DFT results

Calculations on Na3P11 [Pbcn] with DFT-r2SCAN yield a mean atomic volume of 23 Å³ per atom. Experimentally, it has a volume of 22.77 Å³/atom (diffraction). With DFT-r2SCAN, we obtain for Ga2InIr2 [I4/mmm] an electronic DOS at the Fermi energy of 0.21 per eV per atom. Calculations on SnIn2Lu [P4/mmm] with DFT-r2SCAN yield a magnitude of CQ(In) of 161 MHz, a frequency of the uppermost In NQR line of 26.2 MHz, a Vzz at the Sn nucleus of 21.1 ×10²¹ V/m² and a (Vxx − Vyy)/Vzz at the Sn site of 0.00. Calculations on IrO(Se2O5)(SeO3) [Cc] with r2SCAN+rVV10 yield a Bader partial charge averaged over Ir sites of 2.21 e, a Bader partial charge averaged over Se sites of 2.11 e and a Bader partial charge averaged over O sites of -0.95 e.